Computed values

When layered LiMoO2 (#166) is calculated with r2SCAN, the cell parameter a is 2.768 Å and the c-axis lattice parameter is 16.07 Å. As measured, LiMoO2 (R-3m) has a = 2.866, c = 15.474 Å (neutron powder diffraction).